Q: What does HSE give for Au2CuAsO4 (P1)?
A: The computed Eg (direct) is 1.443 eV.

Task: estimate the PBEsol+D3(BJ) result for anorpiment (As2S3) (P-1) (under 2 GPa).
Answer: computed Eg (direct) 1.154 eV
In the lab, As2S3 (phase not stated) at ambient pressure shows a smallest direct gap of 2.9 eV (single crystal, 10 K, strong direct-transition edge, optical absorption).

Q: What does HLE17 give for Pb3CdSe4 (R-3m)?
A: The computed Eg (direct) is 1.146 eV.

Q: What does B3LYP give for C10H7Sb3 (P-1) (remark: doubtful: the k-mesh, or the interpolation on it, may be too coarse)?
A: The computed Eg (direct) is 1.639 eV.

Task: estimate the DD-r2SCANH result for K2Ag3Br5 (C2/m).
Answer: computed Eg (direct) 4.376 eV

Task: estimate the HSE result for PbSnS3 (P4/mbm).
Answer: computed Eg (direct) 1.139 eV
In the lab, PbSnS3 (orthorhombic, Pnma) shows a band gap of 1.05 eV.

Task: estimate the LDA result for C2H3AuClN (P21/m).
Answer: computed Eg (direct) 3.961 eV

Task: estimate the HSE06+D3(BJ) result for hexagonal GaTe (P63/mmc) (at 2 GPa).
Answer: computed Eg (direct) 1.521 eV
In the lab, GaTe (P63/mmc) shows a smallest direct gap of 1.45 eV (film, optical transmission).

Task: estimate the GW (G₀W₀@PBE) result for C22H8S6 (P-1) (under 0.5 GPa).
Answer: computed Eg (direct) 1.936 eV

Task: estimate the GW (G₀W₀@r2SCAN) result for Mg2SnZnSe4 (C2/m).
Answer: computed Eg (direct) 2.034 eV

Q: What does HSE give for monoclinic Ga2S3 (Cc) (+2.25% shear strain between [001] and [010])?
A: The computed Eg (direct) is 2.993 eV, the reciprocal of the direction-averaged inverse hole effective mass is 1.000 m_e, the strain energy is 1.173 meV per atom and the shear stress is 0.630 GPa.
Experimentally, unstrained Ga2S3 (monoclinic, Cc) has a band gap of 3.05 eV (single crystal, 300 K, thermoreflectance).

Task: estimate the HSE result for ordered Sr0.8Ba0.2S (I4/mmm).
Answer: computed Eg (direct) 3.364 eV

Q: What does r²SCAN give for V2MoO8 (Cmm2) (uniaxially strained by +1.5% along [100], zero transverse strain)?
A: The computed Eg (direct) is 1.554 eV.

Q: What does DD-r2SCANH give for NaLaZr2O6 (R3) (in the unit cell of NaLaTi2O6)?
A: The computed Eg (direct) is 6.774 eV.

Task: estimate the EV93 result for SrB2PbO6 (R-3) (+1.5% equibiaxial strain in (0001)).
Answer: computed Eg (direct) 2.951 eV

Task: estimate the GW (G₀W₀@HSE06) result for ordered In0.5Al0.5P0.5As0.5 (P3m1).
Answer: computed Eg (direct) 1.867 eV

Task: estimate the HSE result for Sn2Cd3Se3Te2 (R3m).
Answer: computed Eg (direct) 1.542 eV

Task: estimate the DSH result for ordered MgCu2Si0.5Ge0.5S3Se (Cm) (under 15 GPa).
Answer: computed Eg (direct) 2.412 eV

Task: estimate the HSE result for AlTaO4 (P21/c).
Answer: computed Eg (direct) 5.383 eV

Q: What does DD-RSH-CAM give for K2SrTa2O7 (I4/mmm)?
A: The computed Eg (direct) is 5.763 eV.

Task: estimate the mBEEF result for In4Ga2Te3Se3 (P3m1) (+2.4% biaxial strain in the (0001) plane).
Answer: computed Eg (direct) 0.336 eV

Q: What does HSE12s give for C9H6FNO3Se (P-1)?
A: The computed Eg (direct) is 3.889 eV.

Q: What does LDA give for Ca2Al2S5 (P-3m1)?
A: The computed Eg (direct) is 1.586 eV.

Q: What does mTASK give for BaSiP2O8 (C2/m) ((001) biaxial strain, ε∥ = -2.4%, ε⊥ = 0)?
A: The computed Eg (direct) is 9.120 eV.

Q: What does optPBE-vdW give for Sb2Se2Te (R3m)?
A: The computed Eg (direct) is 0.416 eV.

Task: estimate the PBEsol+D3(BJ) result for ordered Mg0.25Cd0.25Zn0.5O (P3m1).
Answer: computed Eg (direct) 0.538 eV

Q: What does r2SCAN+D3(BJ) give for In2Te3 (Cmc21) (-0.5% biaxial strain in the (001) plane)?
A: The computed Eg (direct) is 0.663 eV.
Experiment gives unstrained In2Te3 (F-43m) a smallest direct gap of 1.14 eV (298 K).

Task: estimate the LAK result for CdPb4S5 (I4/mmm).
Answer: computed Eg (direct) 1.489 eV

Task: estimate the HSE result for ordered CsBaP0.5As0.5 (P4mm).
Answer: computed Eg (direct) 1.694 eV and median photon energy of the optical transitions 4.089 eV

Task: estimate the HSE result for Tl2TeCl4Br2 (I4/mmm).
Answer: computed Eg (direct) 3.256 eV

Task: estimate the GGA-PBEsol result for ordered Mg0.2Hg0.2Zn0.6S (Imm2).
Answer: computed Eg (direct) 1.340 eV

Task: estimate the r²SCAN result for SrAuSeF (P4/nmm).
Answer: computed Eg (direct) 0.658 eV